Benchmark for NaInGe2O6 (C2/c)

### Volume
| source | value | notes |
|---|---|---|
| r2SCAN+rVV10 | 12.37 Å³/atom | calculated |
| HSE06 | 12.72 Å³/atom | calculated |
| r2SCAN | 12.57 Å³/atom | calculated |
| measured | 12.54 Å³/atom | 293 K, diffraction |